First-principles data

Crystal, Space group, Case, measured, Functional, Remark, Result
trigonal Al4TeSeS2, No. 156, P = 6 GPa, -, HSE06@PBE, -, computed band gap 0.71 eV
SnSSe, -, "free-standing 2D crystal, both in-plane lattice constants changed by -2%", -, CHGNet 0.3.0 (machine-learned potential), -, elastic strain energy 3.025 meV per atom; mean normal membrane stress (tension positive) -0.631 N/m
orthorhombic RuRh, No. 65, in the unit cell of RuAg, -, LAK, -, magnetic moment per atom 1.23 μB/atom
ordered GeTe0.75S0.25, -, "free-standing 2D crystal, both in-plane lattice constants changed by +1.6%", -, PBE0@PBE, -, electron affinity χ 2.96 eV
tetragonal LaSi2TaO8, No. 119, P = 7.5 GPa, -, HSE03, -, computed smallest direct gap 4.660 eV
rhombohedral Ni4AgCuSn2, No. 166, +0.75% [0001] uniaxial strain, -, DFT (PBE), -, volume per atom 14.4 Å³/atom
Sr2HfNbO6, I4/m, -, -, SevenNet-0 (machine-learned potential), -, ΔEf -3.07 eV atom⁻¹
tetragonal Pb2HfTiO6, No. 99, -, -, DFT (PBE), -, lowest ω_opt(Γ) (< 0 if imaginary) 42.38 cm⁻¹; mean high-frequency relative permittivity 6.268; directionally averaged long-wavelength refractive index 2.504; optical birefringence (extraordinary minus ordinary) -0.090
tetragonal W5Mo2, No. 139, ε_biax = +2.4% in the (001) plane, -, PET-MAD-S 1.6 (machine-learned potential), -, elastic strain energy 22.34 meV per atom; average in-plane stress (σxx + σyy)/2 (tensile > 0) 9.373 GPa
trigonal YAl2BN4, No. 156, -, -, GW (G₀W₀@PBE), -, computed band gap 2.79 eV
IrCoNiAl3, P3m1, -, -, DFT (PBE), -, computed band gap 0.00 eV
rhombohedral RhCo4Ni2, No. 160, ε_biax = +1.5% in the (0001) plane, -, PET-OMat-S (machine-learned potential), -, volume per atom 11.7 Å³/atom
ScIn3O6, R3, -1% uniaxial strain along [11-20], -, DFT (LDA), doubtful, reciprocal of the direction-averaged inverse hole effective mass 1.727 m0
ScInAl2N4, P3m1, -2% biaxial strain in the (10-10) plane, -, DFT (PBEsol), without LO-TO splitting, maximum zone-center phonon frequency (no LO-TO splitting) 769 cm⁻¹
orthorhombic RuRhCo2, No. 65, ε_biax = -0.8% in the (001) plane, -, DFT (PBEsol), -, magnetic moment per atom 0.47 μB/atom
cubic SrSnO3, Pm-3m, -, -, DFT (PBE), -, lowest ω_opt(Γ) (< 0 if imaginary) 54.70 cm⁻¹
hexagonal FeS, No. 190, -, FeS (P63/mmc): volume 14.47 Å³/atom (diffraction), rev-vdW-DF2, -, volume per atom 12.7 Å³/atom
rhombohedral Pb7S4Se3, No. 166, -, -, SevenNet-0 (machine-learned potential), -, ΔEf -0.55 eV atom⁻¹
GeSb2Te4, -, free-standing 2D crystal, -, revPBE, doubtful, ionization energy 5.08 eV
NbP, I41md, -, "a = 3.325, c = 11.38 Å (NbP type, room-temperature phase), density 6.5 g/cm³ (tetragonal, 298 K)", DFT (PBE), -, a-axis lattice constant 3.342 Å; cell parameter along the c axis 11.45 Å; density ρ 6.438 g/cm³; average nearest-neighbor distance ⟨dNN⟩ 2.542 Å; shortest Nb nearest-neighbour distance 2.542 Å; longest Nb bond length in the first coordination shell 2.545 Å
cassiterite (SnO2), -, -, -, CHGNet 0.3.0 (machine-learned potential), -, lowest ω_opt(Γ) (< 0 if imaginary) 95.53 cm⁻¹
AgAl3, P4/mmm, -, -, DFT (PBEsol), doubtful, avg. Fermi velocity vF 9.968 10⁵ m/s
monoclinic Ta6CN5, No. 10, P = 3 GPa, -, PET-OMAD-S (machine-learned potential), -, volume per atom 10.5 Å³/atom
monoclinic ordered Sn0.25Ge0.75Se, No. 6, -1.5% [010] uniaxial strain, -, DFT (LDA), -, elastic strain energy 1.104 meV per atom; applied uniaxial stress (σ > 0 for tension) -1.021 GPa
trigonal In2Ga2Se3Te, No. 156, ε_biax = -4.5% in the (0001) plane, -, PBE+D3(BJ), -, computed band gap 0.00 eV
rhombohedral MoS2, -, -, -, optB88-vdW, -, lowest ω_opt(Γ) (< 0 if imaginary) 274.3 cm⁻¹
zinc-blende BP, -, ε_biax = +0.8% in the (001) plane, "unstrained BP (zinc blende, F-43m): highest zone-centre phonon 794 cm⁻¹ (300 K, Raman scattering)", DFT (PBE), without LO-TO splitting, maximum zone-center phonon frequency (no LO-TO splitting) 790 cm⁻¹
monoclinic ordered Hf0.5Zr0.5Se2, No. 11, -1% [100] uniaxial strain, -, DFT (PBE), -, conduction-band effective mass 0.35 m0
monoclinic YAlSi2O7, No. 12, -, -, DFT (PBE), -, mean bond length between the Al site and its 6 nearest neighbours 1.950 Å
monoclinic LiGaS2, No. 8, -, LiGaS2 (Pna21): volume 19.90 Å³/atom (diffraction), DFT (PBEsol), -, volume per atom 20.0 Å³/atom
trigonal K2NaCl3, No. 164, ε_biax = +1.5% in the (0001) plane, -, HSE06@PBE, -, computed band gap 6.34 eV
SnGeSeTe, -, "free-standing 2D crystal, in-plane uniaxial ε = +1.6%, ⊥ shortest lattice translation, other dimensions kept constant", -, PBE+D3(BJ), -, elastic strain energy 0.796 meV per atom; 2D uniaxial stress σ (positive in tension) 0.304 N/m